First-principles data

[DD-r2SCANH with spin-orbit coupling] bismuth tantalate (space group Pnna), with r2SCAN cell and atomic positions: computed smallest valence-to-conduction band separation at the same k-point = 4.72 eV [measured: BiTaO4 (P-1): band gap 2.77 eV (powder, UV-visible diffuse reflectance)]
[DFT-HSE06] tetrapotassium hexaniobate (space group Pna21): computed smallest valence-to-conduction band separation at the same k-point = 4.39 eV [measured: band gap 3.3 eV (layered photocatalyst)]